| Crystal | Symmetry | Case | Functional | Remark | Result | measured |
|---|---|---|---|---|---|---|
| SnZnCdSe4 | I-4, #82 | +2% biaxial strain in the (001) plane, other dimensions held | DFT (r2SCAN) | doubtful | mean electronic dielectric constant ε∞ 6.826; static refractive index n(0) averaged over directions 2.613 | - |
| AlP | P4_2/mnm, #136 | - | RS-DDH | - | computed Eg (direct) 2.595 eV | AlP (F-43m): smallest direct gap = 3.6 eV (298 K) |
| SnSc2ZnN4 | I-4, #82 | - | mBEEF | - | volume per atom 14 Å3/atom | - |
| RbTlBa2Br6 | R3 | on the lattice of KTlBa2Br6 | HSE06+BSE | - | binding energy of the lowest Q = 0 exciton 1.021 eV; energy of the lowest optically active exciton 4.219 eV; refractive index at 589 nm including excitonic effects 1.996 | - |
| PtNiCu2 | P4/mmm, #123 | - | MACE-MPA-0 (machine-learned potential) | - | min. optical phonon freq. at Γ (imag. as negative) 125.9 cm-1 | - |
| Al7P4SbAs2 | P1, #1 | - | BEEF-vdW | doubtful | average electron effective mass 0.34 mₑ | - |
| Pt5Au4 | I4/mmm | - | BEEF-vdW | - | density of states within about 0.4 eV of the Fermi energy 0.942 states/eV per atom | - |
| PbSnSi6 | P-42m, #111 | - | hybrid DFT (HSE06) | - | computed bandgap energy 0.3 eV | - |
| BiZnCu | F-43m, #216 | - | hybrid DFT (HSE06) | - | density of states within about 0.2 eV of the Fermi energy 0.274 states/eV per atom; average electron speed at the Fermi level 11.49 10⁵ m/s | - |
| ordered CuIn0.5Ga0.5Te2 | I-42m, #121 | - | hybrid DFT (HSE06) | - | computed bandgap energy 0.8 eV | CuIn0.5Ga0.5Te2 (alloy, I-42d): band gap = 1.27 eV (film, optical absorption) |
| AgPtCuAl | Pmmm | - | rev-vdW-DF2 | doubtful: the cell and its end members may not have kept one structure | excess enthalpy over a mechanical mixture of P4/mmm Pt2CuAl and P4/mmm Ag2CuAl 8.871 meV per atom | - |
| BN | F-43m, #216 | - | DD-RSH-CAM | - | computed Eg (direct) 11.82 eV | BN (hexagonal (h-BN), P63/mmc): smallest direct gap = 6.45 eV (film, doped, 300 K, photocurrent excitation spectroscopy) |
| ordered Sn0.5Ge0.5P0.25As0.75 | C2, #5 | - | DFT (PBEsol) | without LO-TO splitting | highest optical phonon frequency at Γ 332 cm-1 | - |
| MgBa4Te5 | R-3m, #166 | - | DSH | - | computed bandgap energy 2.5 eV | - |
| InZr2N | P6_3/mmc, #194 | +1.5% biaxial strain in the (0001) plane | hybrid DFT (HSE06) | - | density of states within about 0.2 eV of the Fermi energy 0.347 states/eV per atom; elastic strain energy 6.056 meV per atom; direction-averaged in-plane stress σip (positive for tension) 3.845 GPa | - |
| Tl2SCl4IBr | I4mm | on the lattice of Cs2SCl4IBr | hybrid DFT (HSE06) | - | computed bandgap energy 2.4 eV | - |
| Al2GeSe | I-42d, #122 | - | r2SCAN+rVV10 | - | volume per atom 24 Å3/atom | - |
| HgLu | Pm-3m, #221 | on the lattice of LiHg | DFT (r2SCAN) | - | density of states within about 0.2 eV of the Fermi energy 0.725 states/eV per atom; average electron speed at the Fermi level 5.078 10⁵ m/s | - |
| Nb3VC2N2 | P3m1, #156 | - | SevenNet-0 (machine-learned potential) | - | C44 72.43 GPa; isotropic Poisson ratio (VRH) 0.331; polycrystalline longitudinal sound velocity 7.654 km s⁻¹; vt (polycrystal) 3.844 km s⁻¹; θD from elastic constants 578.0 K | - |
| Sc2GeSb2Te7 | P-3m1, #164 | +1% biaxial strain in the (0001) plane | r2SCAN+rVV10 | - | strain component in the direction normal to (0001) -0.762 % | - |
| HfTeSe | C2/m, #12 | - | PET-OMat-S (machine-learned potential) | doubtful: it includes the strain energy of another functional's geometry | formation energy per atom -1.1 eV atom⁻¹ | - |
| AlSiSe | R-3m, #166 | on the lattice of AlSiS | r2SCAN+rVV10 | - | computed bandgap energy 1.1 eV | - |
| Cu2SnGeO6 | Pmm2 | - | HSE06+D3(BJ) | not the ground state | min. optical phonon freq. at Γ (imag. as negative) 15.85 cm-1 | - |
| LaCuAl2Ga | I4mm | +3% biaxial strain in the (001) plane | MACE-MPA-0 (machine-learned potential) | - | elastic strain energy 12.41 meV per atom; direction-averaged in-plane stress σip (positive for tension) 3.262 GPa | - |
| ordered In0.25Ga0.75As0.25Sb0.75 | Cm, #8 | - | DFT (r2SCAN) | - | volume per atom 23 Å3/atom | - |
| AlCrMnW | F-43m, #216 | - | hybrid DFT (HSE06) | - | computed bandgap energy 0.0 eV | - |
| InCu2Y | Fm-3m, #225 | on the lattice of HfCu2In | hybrid DFT (HSE06) | - | density of states within about 0.2 eV of the Fermi energy 0.239 states/eV per atom; average electron speed at the Fermi level 8.474 10⁵ m/s | - |
| ScSbSe3 | P2_1/m, #11 | +1% uniaxial strain along [100] | DFT-LDA | - | computed bandgap energy 0.5 eV | - |
| GaAl7N8 | Cmmm | +2% biaxial strain in the (001) plane | hybrid DFT (HSE06) | - | computed Eg (direct) 4.778 eV | - |
| InCuNiZr | F-43m, #216 | - | DFT-LDA | - | formation energy per atom -0.4 eV atom⁻¹ | - |
| V2GaYO8 | I-4, #82 | - | DFT (r2SCAN) | - | min. optical phonon freq. at Γ (imag. as negative) -83.91 cm-1; mean electronic dielectric constant ε∞ 5.356; static refractive index n(0) averaged over directions 2.314; double refraction (ne − no) -0.189 | - |
| TaPtCu | P-6m2 | - | DFT (r2SCAN) | - | formation energy per atom -0.4 eV atom⁻¹ | - |